crystal & theory & theoretical VBM–CBM gap [eV] & expt. \\
\hline
NaCl-type ytterbium(II) sulfide & HSE06 & 1.04 & band gap = 1.3 eV \\